According to r2SCAN+U, CsUWO₆ [Imma, orthorhombic] has a nearest neighbours (W–O) of 1.91 Å, a nearest neighbours (U–O) of 2.12 Å and a nearest neighbours (Cs–O) of 3.33 Å. At the r2SCAN+U level, Mg₃MnO₄ [Pm3̄m, cubic] shows a volume of 9.8 Å³ per atom. According to r2SCAN, V5Ru6Sb [C2/m] has a states at Fermi level with spin-orbit coupling of 0.44 per eV per atom. At the r2SCAN level, Mg₃AgIn₁₂ [P4/mmm, tetragonal] shows a formation energy of -0.04 eV per atom. According to r2SCAN+rVV10, BaSrMgAsP [Cmc2₁, orthorhombic] has a nearest neighbours (Mg–As) of 2.67 Å, a nearest neighbours (Mg–P) of 2.71 Å, a nearest neighbours (Sr–As) of 3.05 Å and a nearest neighbours (Ba–As) of 3.26 Å. At the r2SCAN level, Y₂TiPt₂In₃ [Amm2, orthorhombic] shows a width of hyperbolic range of 0.00 eV and a mean interband ε2 from 800 to 2500 nm of 39. Experiment gives Cu(NH3)2Cl2 (Cmcm) a volume of 10.67 Å³/atom (diffraction). At the r2SCAN+U+rVV10 level, Cu(NH3)2Cl2 [Cmcm] shows a volume of 10.5 Å³ per atom. According to r2SCAN, TiNbAl₂ [P4/mmm, tetragonal] (remark: metallic, and in good metals electrons carry most of the heat) has an electronic thermal conductivity by Wiedemann Franz at 300 K of 40 W/(m K), a bulk over shear modulus of 1.93, a longitudinal sound speed of 6.86 km/s, a transverse sound speed of 3.80 km/s, a mean sound speed of 4.23 km/s, a Debye temperature of 497 K and a minimum lattice thermal conductivity of 1.3 W/(m K).